Calculated properties

According to r2SCANh, tetragonal Cu$_2$AgSbTe$_4$ in I$\bar{4}$2m, no. 121 has a net magnetic moment μ of 0.00 μB/atom.

According to r2SCANh, YSbTe in Pnma has a theoretical band gap E$_g$ of 0.64 eV.

At the r2SCAN level, Nb3S4 in P63/m shows an incompressibility of 94 GPa.

According to r2SCAN+rVV10, tetragonal Zn$_2$GeSe$_4$ in I$\bar{4}$, no. 82 has an incompressibility of 48 GPa.

According to r2SCAN, the (001) surface of tetragonal Er$_2$O$_2$Te in I4/mmm, no. 139 has a γ$_{surf}$ of 0.71 J/m².

According to r2SCAN+rVV10, C15 Cr$_2$Ta has a volume per atom of 13.6 Å3/atom. When Cr2Ta (P63/mmc) is measured, the volume is 14.11 Å³/atom (diffraction).

At the r2SCAN with the gap of HSE06, with independent particles level, tetragonal SBT in I4/mmm, no. 139 shows an extinction coefficient k of the film at 532 nm of 0.00 and an optical constant n of the film at a wavelength of 532 nm of 2.32.

According to Meep, on r2SCAN, ZrGe2 in Cmcm has a dense-line contrast of the mask of 91.2 % and a mask ΔBF between two pitches of 11.1 nm.

According to Boltzmann equation in PET-MAD, on a structure that the potential relaxed and DFT didn't, beta-NaFeO2-type zinc germanium nitride (temperature: 300) has a Tr(κ$_L$)/3 at 300 K (BTE, ML interatomic potential) of 68.38 W/(m K), a lattice contribution to the thermal conductivity at 300 K, maximum over all directions (Boltzmann transport, machine-learnt potential) of 73.14 W/(m K), a κ$_L$ along the lowest-κ direction at 300 K (MLIP, BTE) of 64.08 W/(m K), a κ$_L$,max/κ$_L$,min at 300 K (MLIP, BTE) of 1.14, a MLIP-BTE average κ$_{lat}$ at 300 K with no isotope scattering of 74.55 W/(m K) and a MLIP-BTE average phonon linewidth normalized by frequency at 300 K of 0.71 %.

According to r2SCAN, trigonal In$_2$Sc$_4$O$_9$ in P$\bar{3}$c1, no. 165 has a calculated density of 5.08 g/cm³, an energy relative to the most stable decomposition products of 45 meV/atom and a cohesive energy of 6.24 eV per atom.

At the r2SCAN+D4 level, monoclinic Cd(C$_5$H$_3$O$_2$N$_2$)(N$_3$) in P2$_1$/c, no. 14 shows a G-modulus of 4 GPa and an elastic modulus of 12 GPa.

According to HSE06, Y3InS6 in Pnnm has a theoretical minimum direct energy gap of 1.86 eV and a theoretical fundamental gap including spin–orbit effects of 1.86 eV.

At the r2SCAN level, tetragonal InPd$_4$Rh$_2$NdB in P4mm, no. 99 shows a ΔE$_f$ of -0.65 eV per atom.

According to r2SCAN+rVV10, cubic La$_2$CaSe$_4$ in Fd$\bar{3}$m, no. 227 (temperature: 300, grain: 50) has a lattice thermal conductivity along the most conductive direction at 300 K (BTE, r2SCAN) of 2.92 W/(m K), an average LTC at 300 K excluding isotope scattering, from r2SCAN Boltzmann transport calculations of 2.94 W/(m K), a Γ$_{4ph}$/Γ$_{total}$ of heat-carrying phonons at 300 K (r2SCAN, BTE) of 13.7 %, a thermal-conductivity-weighted median phonon mean free path at 300 K from r2SCAN BTE calculations of 35.8 nm, a κ$_{lat}$ along the a axis at 300 K from the phonon Boltzmann equation in r2SCAN of 2.92 W/(m K) and a BTE-calculated b-direction phonon thermal conductivity κ$_{ph}$ at 300 K in r2SCAN of 2.92 W/(m K).

At the r2SCAN level, tetragonal AlW$_2$Si$_3$ in P4mm, no. 99 shows a current spin polarization (I$_{maj}$ − I$_{min}$)/(I$_{maj}$ + I$_{min}$) of 0.00 %, an ω$_p$,min over all directions of 2.28 eV, a plasma frequency maximized over polarization directions of 4.06 eV, a product of bulk resistivity and electron mean free path of 18.4 10⁻¹⁶ Ω m², a best-axis ρλ product of 14.4 10⁻¹⁶ Ω m² and a ρ × λ (worst-case axis) of 40.2 10⁻¹⁶ Ω m².

At the HSE06 level, CsSbTeO6 in Imma shows a theoretical band gap E$_g$ of 2.62 eV.

According to r2SCAN+U+rVV10, the (20-21) surface of K2TiF6 in P-3m1 has a γ$_{surf}$ of 0.34 J/m².

According to r2SCAN, KSbO3-type Ir$_3$La$_3$O$_{11}$ has an average interband ε$_2$ from 800 to 2500 nm of 8.0, a spectrally averaged (700–1350 nm) volume-normalised absorption of a small nanosphere in water of 11.0 μm² per μm³ and a spectrally averaged (400–700 nm) volume-normalised absorption of a small nanosphere in water of 4.4 μm² per μm³.

According to r2SCAN, Li2AgGa in F-43m has a calculated density of 5.23 g/cm³, an energy relative to the most stable decomposition products of 7 meV/atom, a cohesive energy of 2.50 eV per atom and a DOS at the Fermi level of 0.30 per eV per atom.

At the r2SCAN level, tetragonal SnIn$_2$Ti$_5$ in I4/mmm, no. 139 shows an incompressibility of 106 GPa.

According to r2SCAN, monoclinic Ti$_2$O$_9$P$_2$ in C2/m, no. 12 has a G-modulus of 57 GPa and an elastic modulus of 142 GPa.

At the Meep, on PBEsol level, Sc6As5Te in C2/m (gap: HSE06, wavelength: 365, period: 100, width: 30, height: 150) shows a WGP extinction ratio at 365 nm of 31.4 dB and a pass-axis transmittance of the wire grid at 365 nm of 65 %.

According to HSE06, Cd4ZnSe5 in R3m has a theoretical minimum direct energy gap of 1.57 eV.

At the r2SCAN level, orthorhombic ordered Cd$_{0.75}$Zn$_{0.25}$O in Pmn2$_1$, no. 31 shows a volume per atom of 15.0 Å3/atom.